Computed values

Within PBE, the (100) facet of TaVO5 (space group #31) (7.5 Å film) is found to have a computed smallest valence-to-conduction band gap at the same k-point of 2.041 eV.

Within AM05, the (11-20) surface of ZrMoCN (space group P3m1) (9.0 Å film) is found to have a computed electronic band gap of 0.00 eV.

The (001) surface of Sc2InN3 (space group Immm) (14.4 Å film) was studied in LDA (remark: doubtful: it includes the strain energy of another functional's geometry), where its specific surface energy equals 2.99 J m-2.

Within r2SCAN, the (001) surface of In (space group I4/mmm) (11.2 Å film) is found to have a nearest-neighbor distance averaged over all atoms of 3.328 Å, a height difference between the highest and lowest nuclei in the film of 9.287 Å and a minimum interatomic distance of 3.320 Å.

CsSnIBr2 perovskite (space group #123) was studied in PBEsol (remark: doubtful: the gap is so narrow that the bands may be crossed or inverted), where its computed electronic band gap equals 0.08 eV. Experiment gives CsSnIBr2 (alloy, Pm-3m) a band gap of 1.65 eV (optical absorption onset).

Within LDA, a neutral V_Zr center in a sheet of Zr2TiSe6 (36-atom cell, from the pure elements) (remark: doubtful: it includes the strain energy of another functional's geometry) is found to have a formation energy E_f of 7.19 eV.

The (11-20) facet of Cd2AsCl (space group #156) (4.4 Å film) was studied in PBE+D3 (remark: doubtful: it includes the strain energy of another functional's geometry), where its specific surface energy equals 0.33 J m-2.

The (010) facet of PtAu3 (space group #12) (5.7 Å film) was studied in RPBE (remark: doubtful: it includes the strain energy of another functional's geometry), where its specific surface energy equals 1.19 J m-2.

Within TPSS, the (111) facet of antifluorite Li2S (13.2 Å film) is found to have a VBM depth below vacuum of 4.69 eV.

Within PET-OMAD-S (machine-learned potential), Ta2Nb5WC2N6 (space group #107) is found to have a ΔHf of -0.92 eV/atom.

Within PBE, the (11-20) facet of InAlPSb (space group #160) (8.5 Å film) (remark: doubtful: it includes the strain energy of another functional's geometry) is found to have a specific surface energy of 0.52 J m-2.

Within PBE, a Co_Fe center in FePd (space group #166) (1 in 16) is found to have an a-axis length of 2.718 Å, a lattice parameter c of 13.04 Å, a mean dopant–neighbour distance over the 12 closest atoms of 2.687 Å and an atomic volume change ΔΩ/Ω0 of -0.242 %.

BaPS3 (space group #14) was studied in PBEsol, where its a-axis length equals 6.665 Å, its b-axis lattice constant equals 7.611 Å, its lattice parameter c equals 11.81 Å and its conventional-cell β equals 123.2 °. Measurements on BaPS3 (P21/c) find a = 6.746 Å (single crystal, 298 K, single-crystal XRD, on the paper's own axes).

Within vdW-DF-cx, a B_Si center (site 1 of 3) in CSi5 (space group #12) (2.5% B) is found to have a density of electronic states g(E) within roughly 0.4 eV on either side of the Fermi level of 0.098 states/eV per atom.

Within rSCAN, the (100) facet of rutile GeO2 (space group #136) (8.9 Å film) is found to have an electron affinity of 6.15 eV.

A neutral V_O center (site 3 of 3) in CSi2O6 (space group #5) (36-atom cell, from the pure elements) was studied in LDA (remark: doubtful: it includes the strain energy of another functional's geometry), where its formation energy E_f equals 5.07 eV.

The (110) facet of zinc blende NbN (10.1 Å film) was studied in PET-OMat-S (machine-learned potential), where its specific surface energy equals 0.67 J m-2.

Within PBE, P substituting for Si (next to 2 C) in Si3C (space group P-4m2) (16.7% P) is found to have a density of electronic states g(E) within roughly 0.4 eV on either side of the Fermi level of 0.179 states/eV per atom.

Within PBEsol, GeSi3 (space group Pmm2) (under +1% of biaxial strain in the (100) plane ({110} on the underlying cubic axes)) is found to have an a-axis length of 3.873 Å, a b-axis lattice constant of 3.917 Å and a lattice parameter c of 5.534 Å.

The (010) facet of PdSe2 (space group #205) (9.4 Å film) was studied in PBEsol (remark: doubtful: it includes the strain energy of another functional's geometry), where its specific surface energy equals 0.47 J m-2.

HfZrSnGeO8 (space group #6) was studied in SevenNet-l3i5 (machine-learned potential), where its transverse acoustic velocity vT in polycrystalline form equals 3.687 km s⁻¹ and its Debye temperature from elastic constants equals 534.0 K.

The (110) facet of HfCoIrSi2 (space group #67) (7.1 Å film) was studied in PBEsol, where its nearest-neighbor distance averaged over all atoms equals 2.331 Å, its height difference between the highest and lowest nuclei in the film equals 5.966 Å and its minimum interatomic distance equals 2.147 Å.

Within LDA, BaCaW2O8 (space group #82) (remark: doubtful) is found to have an electron effective mass m* of 1.93 mₑ.

Within PBE+D3(BJ), a free-standing 2D crystal of 1T-SnSe2 (space group #164) (2 layers) is found to have a VBM depth below vacuum of 5.94 eV.

Within PBE, ordered Sn0.0625Ge0.0625Si0.875 (space group #8) (remark: doubtful) is found to have an electron effective mass m* of 0.26 mₑ.

Within AM05, ZrSi2 (space group Cmcm) is found to have a density of electronic states g(E) within roughly 0.2 eV on either side of the Fermi level of 0.236 states/eV per atom.

The (100) surface of Co3Pd (space group Imm2) (3.9 Å film) was studied in PBEsol, where its specific surface energy equals 2.51 J m-2.

ordered Hf0.75Zr0.25O2 (space group #121) was studied in PBEsol, where its ΔH_mix relative to HfO2 (P42/nmc) and ZrO2 (P42/nmc) equals 0.667 meV per atom.

Within PET-OMAD-S (machine-learned potential), Br substituting for Se in PdTeSe (space group P3m1) (1 in 9) is found to have a substitution energy E_sub of 0.03 eV.

The (11-20) facet of PdAu (space group #166) (7.1 Å film) was studied in PBEsol, where its workfunction equals 5.00 eV.

Hf2N2S (space group #194) was studied in SevenNet-l3i5 (machine-learned potential), where its ΔHf equals -1.82 eV/atom.

Within LDA, the (010) facet of In2Al2PAs3 (space group #8) (6.1 Å film) is found to have a computed smallest valence-to-conduction band gap at the same k-point of 0.464 eV.